* Zr4GaC2 in Cmcm: r²SCAN phonon-limited resistivity at 300 K along the most conductive direction (r2SCAN, with any spin-orbit correction) 24.32 micro-ohm cm
* Tl2SeCl4 in P4/mmm, #123: HSEsol net magnetic moment μ 0.00 μB per atom
* ScInTe3 in R3m, #160: r²SCAN ρ 5.29 g/cm3, decomposition energy ΔE_d (compound minus competing phases) 11 meV per atom, atomisation energy per atom 3.59 eV/atom
* PaN in Fm-3m: r²SCAN bulk modulus 234 GPa
* La3Ge2Cl in Immm, (103) surface: r²SCAN surface formation energy 0.64 J/m2
* HfTi2N(010) surface in C2/m, #12: r²SCAN surface formation energy 2.13 J/m2
* SrCr3(P2O7)2 in P2_1/c, #14: r2SCAN+U bulk modulus 62 GPa
* CaRhCu in Pnma, #62: r²SCAN ρ 6.30 g/cm3, decomposition energy ΔE_d (compound minus competing phases) 184 meV per atom, atomisation energy per atom 3.97 eV/atom, density of states at the Fermi level 0.57 per eV per atom
* MgZnTeSe in R3m: r²SCAN maximum directional lattice thermal conductivity at 300 K from the Boltzmann transport equation with r2SCAN 15.22 W/m·K
* C6N16 in P6_3/m, #176: HSE net magnetic moment μ 0.00 μB per atom
* Ti2Te in C2/m, #12: r²SCAN maximum on-site magnetic moment 0.60 Bohr magnetons, magnetic polarization J 0.00 T, absolute value of the spin polarization at E_F 0.00 %, lowest energy among non-FM spin configurations, referenced to FM -12 meV per magnetic atom
* Ca2LaTaO6 in Pc, #7: r²SCAN ρ 6.04 g/cm3, decomposition energy ΔE_d (compound minus competing phases) -10 meV per atom, atomisation energy per atom 6.74 eV/atom
* La3YO in Pm-3m: r²SCAN superconducting gap variation across the Fermi surface (r2SCAN, SOC-corrected where applicable) 50 %, defect-free London length λ_L calculated with r2SCAN, including the spin-orbit correction if any 61 nm, coherence length ξ of the defect-free superconductor from r2SCAN, with any correction for spin-orbit interaction 390 nm, product λ⟨ω²⟩ of EPC constant and mean square phonon frequency in r2SCAN, with any SOC correction 82 meV², Allen–Dynes logarithmic average frequency 9.9 meV
* Ba2In2O5 in Ima2: r2SCANh formation energy per atom -2.32 eV/atom
* Hg2GeSiP4 in I-4, #82: HSE calculated min. direct gap 1.42 eV, calculated E_g (with SOC) 1.41 eV
* ErMn6Sn6 in P6/mmm, #191: r2SCAN+DMFT at 600 K with a fixed double counting (remark: 4f levels left out) light transmittance τ_v (metal film, thickness 10 nm, DMFT) 20 %, paramagnetic gap from the DMFT optics calculation 0.0 eV, ratio of DMFT to DFT optical spectral weight up to 0.5 eV 64 %, α_DMFT(λ = 5000 nm) 19.9 per μm, R(5000 nm) from DMFT 78 %, solar absorptance α_s of a planar surface (DMFT) 44 % [observed: band gap = 0 eV (metallic, no gap)]